[r²SCAN+rVV10] ordered ThTe1.5Se0.5 in P2_1/m: heat of formation = -1.62 eV per atom
[r²SCAN+D4] Sc4Se3SCl4 in Pm: heat of formation = -2.19 eV per atom
[r²SCAN+U] Ba4 F2 Fe3 Ga1 La2 O12 in P4mm: heat of formation = -2.90 eV per atom
[r2SCAN] Mn1 N2 Ti1 in P4/mmm: heat of formation = -1.28 eV per atom
[PBEsol] Ac1 Si2 in P6/mmm: heat of formation = -0.60 eV per atom
[r2SCAN] Al3 Mn1 Nb1 Sc1 in P6_3mc: heat of formation = -0.41 eV per atom
[r2SCAN] In1 Mo3 O6 in P1: heat of formation = -1.74 eV per atom
[r2SCAN] Pt4Zn in I4/m: heat of formation = -0.26 eV per atom
[r²SCAN+rVV10] TlNb2S4 in R-3m, no spin: heat of formation = -1.12 eV per atom
[r²SCAN+rVV10] 2H-niobium(IV) telluride in P6_3/mmc, treated as non-magnetic: heat of formation = -0.53 eV per atom
[HSE06+D3] α-gallium oxide hydroxide in Pnma: heat of formation = -1.70 eV per atom; vs experimental value: formation enthalpy = -705.1 kJ/mol (powder, from solubility measurements and heat-capacity entropy)
[r²SCAN+rVV10] C48 La9 O8 in R-3m: heat of formation = -0.80 eV per atom
[PBEsol] Al1 Pt4 Zn11 in I4/mmm: heat of formation = -0.38 eV per atom
[r²SCAN+rVV10] NbSe2 in P-62c, no spin: heat of formation = -0.98 eV per atom
[r2SCAN] He1 P1 Ta4 in I422, treated as non-magnetic: heat of formation = 0.25 eV per atom
[r2SCAN] Ga1 Ni2 Zn1 in P4/mmm: heat of formation = -0.32 eV per atom